First-principles data

Cs2F4Sr (I4/mmm), at 4 GPa by PET-MAD-S 1.6 (machine-learned potential) => lowest optical phonon at the zone centre (negative if imaginary) 47.21 cm⁻¹
HfInTi2 (P4/mmm) by TM (remark: doubtful) => mean Fermi velocity 2.103 10⁵ m/s
2H-barium nickelate by PBEsol+U => volume 13 Å³ per atom [experiment: volume = 13.20 Å³/atom (diffraction)]
AlGa2N5Sc2 (R3m), at 12 GPa by DFT (PBEsol) => static dielectric constant 37
Ba6Ca3MgSr2 (Imm2) by r2SCAN meta-GGA => volume 53 Å³ per atom
As2BaSr2 (P-3m1) by DFT (PBEsol) => density 4.392 g/cm³, mean distance to the nearest neighbour 3.145 Å, lattice constant a 5.094 Å, lattice constant c 7.778 Å, mean distance from the As site to its 8 nearest neighbours 3.424 Å
CsRbCaClI3 (Imm2) by r2SCAN meta-GGA => volume 45 Å³ per atom
3R-gallium selenide by r2SCAN+rVV10 (remark: doubtful: it includes the strain energy of another functional's geometry) => energy relative to the P63/mmc structure -0.42 meV/atom
YIn2GaN4 (P-42m) by DFT (PBEsol) => lowest optical phonon at the zone centre (negative if imaginary) 117.2 cm⁻¹
galena (PbS) (Fm-3m) by DFT-LDA => bulk modulus 65 GPa [experiment: bulk modulus = 51 GPa (alpha, rock salt (B1), angle-dispersive powder XRD in DAC)]
half-Heusler BiNiY by DFT (PBEsol) => Poisson's ratio (Hill average) 0.246, longitudinal speed of sound in a polycrystal 4.250 km/s, transverse speed of sound in a polycrystal 2.465 km/s, elastic Debye temperature 291.8 K
CsRb3Br8 (Cm) by r2SCAN meta-GGA => volume 43 Å³ per atom
MgPb2S3 (Immm) by HSE06 hybrid DFT => volume 24 Å³ per atom
Ca6Se3S2 (C2/m) by DFT (PBEsol) => volume 26 Å³ per atom
Ir4SrY (F-43m) by HISS => volume 18 Å³ per atom
La3SnC (Imm2), on the lattice of La3SnO by DFT (PBEsol) => mean distance to the nearest neighbour 2.585 Å, mean distance from the C site to its 5 nearest neighbours 2.467 Å
AlGa2Sb3 (I-4m2) by r2SCAN meta-GGA => lowest optical phonon at the zone centre (negative if imaginary) 54.67 cm⁻¹, mean lattice thermal conductivity at 300 K 38.19 W/(m K), lattice thermal conductivity across the c axis at 300 K 40.30 W/(m K), mean lattice thermal conductivity at 300 K with a single isotope of each element 39.01 W/(m K)
SSc2Se2 (Immm) by DFT-LDA (remark: without LO-TO splitting) => highest zone-center phonon frequency 302 cm⁻¹
CuZn2As2O8 (P-1) by PBEsol+SOC => net magnetic moment 0.1 μB per atom
weberite-type La3O7Ta, -1% uniaxial strain along [100] by r2SCAN meta-GGA => energy relative to the unstrained cell 0.825 meV/atom, uniaxial stress, positive in tension -1.757 GPa
CoMo3 (Immm), +0.5% uniaxial strain along [001] by r2SCAN meta-GGA => density of states within about 0.2 eV of the Fermi level 0.743 states/eV per atom, mean Fermi velocity 4.571 10⁵ m/s, spin polarisation near the Fermi level 6.56 %, largest spin moment on one atom 1.861 μB
Na3N (Pm-3m) by SCAN => density of states within about 0.2 eV of the Fermi level 0.667 states/eV per atom, mean Fermi velocity 1.237 10⁵ m/s
Cs2H6NaSc (Fm-3m) by RPA@r2SCAN => formation energy -0.4 eV per atom
As3In4N (Pmm2) by r2SCAN meta-GGA (remark: without LO-TO splitting) => highest zone-center phonon frequency 480 cm⁻¹
AgSeO3 (P21/m), +1.5% biaxial strain in the (001) plane by HSE06 hybrid DFT => lattice constant a 5.501 Å, lattice constant b 7.119 Å, lattice constant c 6.770 Å, density 6.018 g/cm³, mean distance to the nearest neighbour 1.846 Å, shortest distance from O to its first shell of neighbours 1.641 Å
Hf3S4Se2 (P3m1) by HSE06+D3(BJ) => formation energy -1.8 eV per atom
GeLaNi4 (Cmmm) by HSE06 hybrid DFT => elastic Debye temperature 329.9 K
cobalt orthovanadate (P-1) by DFT (PBEsol) => net magnetic moment 0.5 μB per atom
AlLu (Pm-3m), -1.6% uniaxial strain along [001] by SevenNet-l3i5 (machine-learned potential) => energy relative to the unstrained cell 0.202 meV/atom, uniaxial stress, positive in tension -0.203 GPa
CaLaNi2Si4 (Amm2), at 6 GPa by DFT (PBEsol) => lowest optical phonon at the zone centre (negative if imaginary) 128.7 cm⁻¹
Cr3Si-type PtV3, +2.4% biaxial strain in the (001) plane by r2SCAN meta-GGA => density 10.22 g/cm³, mean distance to the nearest neighbour 2.464 Å, shortest distance from V to its first shell of neighbours 2.357 Å, longest distance from V to its first shell of neighbours 2.988 Å, strain normal to the (001) plane -1.454 %
C4HfMo2Nb (Cmmm) by PET-MAD-S 1.6 (machine-learned potential) (remark: without LO-TO splitting) => highest zone-center phonon frequency 734 cm⁻¹